First-principles data

With r2SCAN, we obtain for cubic O4Pd3Sr (space group Pm-3n, #223) an average Sr Bader charge of 1.58 e, an average Pd Bader charge of 0.82 e and an average O Bader charge of -1.01 e.

With r2SCAN, we obtain for rhombohedral PtRh2Y4 (space group R-3m, #166) a Bader volume averaged over Y sites of 16.5 Å3, a Bader volume averaged over Rh sites of 33.0 Å3 and a Bader volume averaged over Pt sites of 27.7 Å3.

Calculations on rhombohedral B2Ba2MgO6 (space group R-3m, #166) with r2SCAN yield a volume per atom of 12 Å³ per atom. As measured, it has a volume of 12.38 Å³/atom (diffraction).

Calculations on La5As4Te (space group C2/m) with r2SCAN+rVV10 yield a reflectivity for light of wavelength 450 nm of 32 %, a reflectivity for light of wavelength 550 nm of 32 %, a reflectivity for light of wavelength 633 nm of 34 % and a reflectivity for light of wavelength 650 nm of 34 %.

With r2SCAN, we obtain for Bi2GaO5 (space group C2/c) an elastic tensor component C46 of 9.0 GPa.

Calculations on orthorhombic BeKLuTe3 (space group Cmcm, #63) with r2SCAN+rVV10 yield a hull distance of 42 meV/atom, a crystal binding energy relative to isolated atoms of 3.98 eV per atom, a mass per unit volume of 5.49 g/cc and an E_form (SOC) of -1.151 eV per atom.

With r2SCAN+rVV10, we obtain for K2AuCl4 (space group P4/mmm) an electron band mass of 7.30 m₀.

Calculations on Li3Tb2ErSe6 (space group C2/m) with HSE06 (remark: 4f levels left out) yield a calculated band-gap energy of 2.3 eV.

With r2SCAN, we obtain for rhombohedral Ba6NiRh (space group R-3, #148) a local magnetic moment on Ni of 0.14 μB and a local magnetic moment on Rh of 0.05 μB.

With r2SCAN, we obtain for LaAl3H12 (space group R-3m) a volume per atom of 12 Å³ per atom.

With r2SCAN, we obtain for hexagonal AsCHfTi (space group P-6m2, #187) a magnitude of the Ti quadrupole coupling constant of 5.99 MHz, a highest pure quadrupole resonance frequency of titanium of 1.28 MHz, an EFG Vzz (C) of 0.19 ×10²¹ V/m² and a ηQ(C) of 0.00.

Calculations on trigonal BiFeIrO6 (space group P-31c, #163) with r2SCAN+U yield an EFG Vzz (Bi) of 19.8 ×10²¹ V/m², a ηQ(Bi) of 0.00, a magnitude of the Bi quadrupole coupling constant of 202 MHz, a highest pure quadrupole resonance frequency of bismuth of 33.7 MHz, an EFG Vzz (Fe) of 0.85 ×10²¹ V/m² and a ηQ(Fe) of 0.00.